With DFT-PBE, we obtain for rock-salt ScN a volume of 11.5 Å³/atom. As measured, it has a volume of 11.46 Å³/atom (diffraction).

With PBE0@PBE, we obtain for Na2HgO2 in I4/mmm a computed band gap of 3.87 eV.

With DFT-PBEsol, we obtain for PdCd in P4/mmm a bulk modulus of 138 GPa.

Calculations on TiTaVAl5 in P4/mmm with PET-OMAD-S (machine-learned potential) yield a bulk modulus of 121 GPa.

With SCAN, we obtain for RuNiSi2 in P4/mmm an energy of formation of -0.52 eV/atom.

With DFT-PBEsol, we obtain for SrHgO2 in R-3m (+0.75% (0001) biaxial strain) a volume of 20.1 Å³/atom. In experiments on unstrained SrHgO2 (P3221), the volume is 20.14 Å³/atom (diffraction).

Calculations on C15 CaPd2 in Fd-3m with DFT-PBEsol yield a density of 7.631 g/cm³, a mean distance to the nearest neighbour of 2.844 Å, a lattice constant a of 7.607 Å and a mean distance from the Pd site to its 6 nearest neighbours of 2.690 Å. Experimentally, CaPd2 (Fd-3m) has a = 7.665 Å (C15 Cu2Mg type).

With DFT-PBEsol, we obtain for B2 PdCu in Pm-3m (+1% axial strain in the [110] direction) a density of 10.83 g/cm³, a mean distance to the nearest neighbour of 2.562 Å, a shortest distance from Cu to its first shell of neighbours of 2.562 Å, a longest distance from Cu to its first shell of neighbours of 2.573 Å and a mean transverse strain of -0.369 %.

Calculations on CsSrCl3 in Pm-3m (at the lattice parameters of CsCdCl3) with DFT-PBEsol yield a mean electron mass of 0.52 m_e.

Calculations on delafossite CuAlO2 in R-3m (+1.5% axial strain in the [11-20] direction) with DFT-PBEsol (remark: doubtful) yield a hole mass (harmonic mean over directions) of 2.092 m_e. In the lab, unstrained CuAlO2 (delafossite 3R, R-3m) shows a hole mass of 0.9 m_e (single crystal, in the basal plane, 300 K, ARPES).

Calculations on ordered Ga0.75Al0.25P in I-42m with DFT-PBEsol yield a volume of 20.2 Å³/atom.

Calculations on ordered Cd0.5Zn0.5S in P-4m2 with DFT-PBEsol yield a bulk modulus of 70 GPa.